According to SevenNet-0+D3(BJ) (machine-learned potential), Zr2O3Se (space group Pmm2) has a shear modulus (Hill average) of 29.71 GPa and a Young's modulus (Hill average) of 79.07 GPa.
At the PBEsol level, Be1 Cd2 Hg1 S4 (space group Pmm2) shows a shear modulus (Hill average) of 22.49 GPa and a Young's modulus (Hill average) of 60.56 GPa.
At the LDA level, CuAu-ordered Ga2AsSb (space group P-4m2) shows a shear modulus (Hill average) of 34.75 GPa, a Young's modulus (Hill average) of 87.87 GPa, an elastic constant C11 of 110.5 GPa, an elastic constant C12 of 30.77 GPa, an elastic constant C13 of 45.23 GPa and an elastic constant C33 of 95.78 GPa.
According to PET-OMAD-S (machine-learned potential), C1 Hf3 N4 Nb2 (space group R-3m) has a shear modulus (Hill average) of 151.2 GPa, a Young's modulus (Hill average) of 379.7 GPa, an elastic constant C11 of 450.5 GPa, an elastic constant C12 of 142.6 GPa, an elastic constant C13 of 184.9 GPa and an elastic constant C33 of 409.4 GPa.
According to SevenNet-0 (machine-learned potential), Al2 Ga1 In1 O6 (space group R32) (R32 site ordering, fraction of unlike pairs = 100%) has a shear modulus (Hill average) of 74.74 GPa, a Young's modulus (Hill average) of 199.0 GPa, a highest zone-centre vibration of the computed cell of 682.9 cm⁻¹, an energy relative to the R3 order of 28.52 meV/atom, a Poisson's ratio (Hill average) of 0.332 and a longitudinal speed of sound in a polycrystal of 7.378 km/s.
According to SevenNet-l3i5+D3(BJ) (machine-learned potential), S1 Se3 Sn1 Ti1 (space group P3m1) has a shear modulus (Hill average) of 17.68 GPa, a Young's modulus (Hill average) of 45.70 GPa, an elastic constant C11 of 105.9 GPa, an elastic constant C12 of 39.30 GPa, an elastic constant C13 of 19.52 GPa and an elastic constant C33 of 31.06 GPa.
At the MACE-MPA-0 (machine-learned potential) level, Cd1 O7 Sb2 Zn1 (space group Imma) shows a shear modulus (Hill average) of 81.33 GPa, a Young's modulus (Hill average) of 206.0 GPa, a Poisson's ratio (Hill average) of 0.267, a longitudinal speed of sound in a polycrystal of 6.287 km/s, a transverse speed of sound in a polycrystal of 3.547 km/s and an elastic Debye temperature of 506.8 K.
According to MACE-MPA-0+D3(BJ) (machine-learned potential), As1 In3 P2 (space group P6_3mc) has a shear modulus (Hill average) of 25.13 GPa, a Young's modulus (Hill average) of 66.75 GPa, an energy relative to the P3m1 order with 33% unlike pairs of -0.459 meV/atom, a Poisson's ratio (Hill average) of 0.328, a Vickers hardness (empirical estimate) of 3.794 GPa and a longitudinal speed of sound in a polycrystal of 4.444 km/s.
According to PET-MAD-S 1.6 (machine-learned potential), Al4AsSb3 (space group P3m1) has a shear modulus (Hill average) of 29.70 GPa, a Young's modulus (Hill average) of 75.52 GPa, an elastic constant C11 of 97.09 GPa, an elastic constant C12 of 37.72 GPa, an elastic constant C13 of 27.40 GPa and an elastic constant C33 of 116.8 GPa.
According to PET-MAD-S 1.6 (machine-learned potential), Hg1 Mg1 S8 Zn6 (space group P3m1) has a shear modulus (Hill average) of 27.23 GPa, a Young's modulus (Hill average) of 72.25 GPa, an elastic constant C11 of 106.8 GPa, an elastic constant C12 of 52.20 GPa, an elastic constant C13 of 43.75 GPa and an elastic constant C33 of 132.4 GPa.
At the MACE-MPA-0 (machine-learned potential) level, B1 Sc3 Tl1 (space group Pm-3m) shows a shear modulus (Hill average) of 42.52 GPa, a Young's modulus (Hill average) of 103.5 GPa, an elastic constant C11 of 135.3 GPa, an elastic constant C12 of 24.01 GPa, an elastic constant C44 of 35.47 GPa and a Poisson's ratio (Hill average) of 0.218.
According to SevenNet-0 (machine-learned potential), Ge1 S7 Sn3 Te1 (space group R3m) has a shear modulus (Hill average) of 16.36 GPa, a Young's modulus (Hill average) of 42.37 GPa, an elastic constant C11 of 54.43 GPa, an elastic constant C12 of 20.87 GPa, an elastic constant C13 of 22.40 GPa and an elastic constant C33 of 72.33 GPa.
At the LDA level, As2 Ga3 P1 (space group Imm2) shows a shear modulus (Hill average) of 49.08 GPa, a Young's modulus (Hill average) of 122.1 GPa, a Poisson's ratio (Hill average) of 0.244, a Vickers hardness (empirical estimate) of 7.411 GPa and a longitudinal speed of sound in a polycrystal of 5.339 km/s.
According to SevenNet-l3i5 (machine-learned potential), Al2 Ga1 O6 Sc1 (space group Imm2) (remark: doubtful: the cell is unstable against strain in DFT) has a shear modulus (Hill average) of 59.60 GPa, a Young's modulus (Hill average) of 162.1 GPa, a Poisson's ratio (Hill average) of 0.360, a longitudinal speed of sound in a polycrystal of 7.712 km/s, a transverse speed of sound in a polycrystal of 3.610 km/s and an elastic Debye temperature of 569.1 K.
According to PET-OMAD-S (machine-learned potential), Ag1 H8 In1 Rb4 (space group Cmmm) has a shear modulus (Hill average) of 6.15 GPa, a Young's modulus (Hill average) of 15.69 GPa, a Poisson's ratio (Hill average) of 0.275, a longitudinal speed of sound in a polycrystal of 2.526 km/s, a transverse speed of sound in a polycrystal of 1.407 km/s and an elastic Debye temperature of 166.8 K.
At the MEAM (force field) level, 4H-carbon shows a shear modulus (Hill average) of 298.8 GPa, a Young's modulus (Hill average) of 732.1 GPa, an elastic constant C11 of 895.1 GPa, an elastic constant C12 of 352.6 GPa, an elastic constant C13 of 44.27 GPa and an elastic constant C33 of 1327 GPa. As measured, C (diamond, Fd-3m) has a shear modulus of 535.7 GPa and a Young's modulus of 1180 GPa (polycrystal, CVD diamond).
According to LDA, Ga1 In1 P2 (space group P3m1) has a shear modulus (Hill average) of 41.61 GPa, a Young's modulus (Hill average) of 105.9 GPa, an elastic constant C11 of 134.6 GPa, an elastic constant C12 of 51.40 GPa and an elastic constant C13 of 39.48 GPa.
According to CHGNet 0.3.0 (machine-learned potential), CaSnO3 (calcium tin oxide) (space group Pm-3m) (cell parameters taken from SrSnO3) has a shear modulus (Hill average) of 53.99 GPa, a Young's modulus (Hill average) of 142.7 GPa, an elastic constant C11 of 239.3 GPa, an elastic constant C12 of 80.73 GPa, an elastic constant C44 of 41.57 GPa and a Poisson's ratio (Hill average) of 0.322. In experiments on unstrained CaSnO3 (Pnma), the shear modulus is 88 GPa (powder, ultrasonic interferometry).
According to PET-OMat-S (machine-learned potential), Ca1 O4 Pb1 V1 (space group I4mm) has a shear modulus (Hill average) of 39.72 GPa, a Young's modulus (Hill average) of 106.9 GPa, an elastic constant C11 of 174.8 GPa, an elastic constant C12 of 53.65 GPa, an elastic constant C13 of 104.1 GPa and an elastic constant C33 of 194.7 GPa.
At the SevenNet-0 (machine-learned potential) level, Lu1 O8 Sc1 Ta2 (space group Imm2) shows a shear modulus (Hill average) of 78.05 GPa and a Young's modulus (Hill average) of 205.1 GPa.
According to PBEsol, wurtzite InSb (space group P63mc) (remark: doubtful) has a shear modulus (Hill average) of 19.31 GPa, a Young's modulus (Hill average) of 50.54 GPa, an elastic constant C11 of 71.15 GPa, an elastic constant C12 of 35.97 GPa, an elastic constant C13 of 23.69 GPa and an elastic constant C33 of 87.68 GPa. Experiment gives InSb (F-43m) a shear modulus of 22.1 GPa (isotropic average of measured elastic constants). Experiment gives InSb (zincblende, F-43m) a Young's modulus of 61.9 GPa (isotropic polycrystal average).
According to SevenNet-0 (machine-learned potential), Mg3Bi2 (trimagnesium dibismuthide) (space group Pn-3m) has a shear modulus (Hill average) of 5.51 GPa, a Young's modulus (Hill average) of 15.33 GPa, an elastic constant C11 of 31.34 GPa, an elastic constant C12 of 19.82 GPa and an elastic constant C44 of 5.34 GPa. Experiment gives Mg3Bi2 (P-3m1) a shear modulus of 13.4 GPa (resonant ultrasound spectroscopy) and a Young's modulus of 36 GPa (by resonant ultrasound spectroscopy).
According to SevenNet-0 (machine-learned potential), chalcopyrite zinc germanium diarsenide (space group I-42d) has a shear modulus (Hill average) of 17.26 GPa, a Young's modulus (Hill average) of 47.08 GPa, an elastic constant C11 of 74.20 GPa, an elastic constant C12 of 51.67 GPa, an elastic constant C13 of 48.59 GPa and an elastic constant C33 of 74.37 GPa.
At the PET-OMat-S+D3(BJ) (machine-learned potential) level, Al6Se5S (space group Cm) shows a shear modulus (Hill average) of 16.80 GPa, a Young's modulus (Hill average) of 41.85 GPa and a Poisson's ratio (Hill average) of 0.245.